| Crystal | Space group | experiment | Theory | Result |
|---|---|---|---|---|
| Hg4SSeTe2 | R3m | - | Stillinger-Weber (force field) | C44 15.23 GPa; Poisson's ratio ν_H in the Hill approximation 0.350; polycrystalline longitudinal sound velocity 2.945 km s⁻¹; S-wave velocity of the polycrystalline material 1.415 km s⁻¹; Debye temperature derived from elastic moduli 152.5 K |
| hexagonal SrAlSn | #187 | - | PET-OMat-S (machine-learned potential) | C44 21.75 GPa; Poisson's ratio ν_H in the Hill approximation 0.235; polycrystalline longitudinal sound velocity 4.247 km s⁻¹; S-wave velocity of the polycrystalline material 2.500 km s⁻¹; Debye temperature derived from elastic moduli 265.9 K |
| rhombohedral HfZr2Nb2N5 | #160 | - | PET-MAD-S 1.6 (machine-learned potential) | C44 159.1 GPa; Poisson's ratio ν_H in the Hill approximation 0.281; polycrystalline longitudinal sound velocity 6.521 km s⁻¹; S-wave velocity of the polycrystalline material 3.596 km s⁻¹; Debye temperature derived from elastic moduli 527.8 K |
| trigonal Ba2TiNbO6 | #164 | - | SevenNet-0 (machine-learned potential) | C44 1.03 GPa |
| Zn6S3Se2Te | P3m1 | - | MACE-MPA-0 (machine-learned potential) | C44 21.25 GPa; Poisson's ratio ν_H in the Hill approximation 0.307; polycrystalline longitudinal sound velocity 4.388 km s⁻¹; S-wave velocity of the polycrystalline material 2.316 km s⁻¹; Debye temperature derived from elastic moduli 271.8 K |
| rhombohedral ordered Ge0.3Si0.7 | #160 | - | Tersoff (force field) | C44 48.70 GPa; Poisson's ratio ν_H in the Hill approximation 0.251; Vickers hardness (empirical model) 8.198 GPa; polycrystalline longitudinal sound velocity 7.015 km s⁻¹; S-wave velocity of the polycrystalline material 4.047 km s⁻¹; Debye temperature derived from elastic moduli 486.7 K |
| antiperovskite Mn3GaC | #221 | ordered moment 1.8 μB (cubic perovskite type, for Mn, 4.2 K, antiferromagnetic state, neutron diffraction) | DFT (PBE) | C44 95.99 GPa; highest spin magnetic moment among all atomic sites 1.218 Bohr magnetons; Poisson's ratio ν_H in the Hill approximation 0.262; polycrystalline longitudinal sound velocity 7.101 km s⁻¹; S-wave velocity of the polycrystalline material 4.034 km s⁻¹; Debye temperature derived from elastic moduli 599.8 K |
| rhombohedral Na2TaSbO6 | #148 | - | SevenNet-l3i5 (machine-learned potential) | C44 59.57 GPa; Poisson's ratio ν_H in the Hill approximation 0.275; polycrystalline longitudinal sound velocity 6.270 km s⁻¹; S-wave velocity of the polycrystalline material 3.492 km s⁻¹; Debye temperature derived from elastic moduli 505.0 K |
| alpha-gallium nitride | - | C44 101 GPa (wurtzite), Poisson's ratio 0.255 (isotropic average of measured elastic constants), microindentation hardness 10.2 GPa (wurtzite), longitudinal speed of sound 7.799 km/s (single crystal, average of measured single-crystal elastic constants), transverse speed of sound 4.444 km/s (single crystal, average of measured single-crystal elastic constants), Debye temperature 600 K (wurtzite) | GFN1-xTB (tight binding) | C44 42.48 GPa; Poisson's ratio ν_H in the Hill approximation 0.270; Vickers hardness (empirical model) 7.990 GPa; polycrystalline longitudinal sound velocity 5.598 km s⁻¹; S-wave velocity of the polycrystalline material 3.140 km s⁻¹; Debye temperature derived from elastic moduli 443.0 K |
| tetragonal PbCdSSe | #123 | - | PET-OMat-S (machine-learned potential) | C44 18.69 GPa; Poisson's ratio ν_H in the Hill approximation 0.285; polycrystalline longitudinal sound velocity 3.549 km s⁻¹; S-wave velocity of the polycrystalline material 1.946 km s⁻¹; Debye temperature derived from elastic moduli 218.8 K |
| trigonal InGa2AlSe4 | #156 | - | PET-MAD-S 1.6+D3(BJ) (machine-learned potential) | C44 10.34 GPa; Poisson's ratio ν_H in the Hill approximation 0.257 |
| rock-salt scandium antimonide | - | - | DFT (PBE) | C44 23.50 GPa; Poisson's ratio ν_H in the Hill approximation 0.272; polycrystalline longitudinal sound velocity 4.576 km s⁻¹; S-wave velocity of the polycrystalline material 2.561 km s⁻¹; Debye temperature derived from elastic moduli 288.1 K |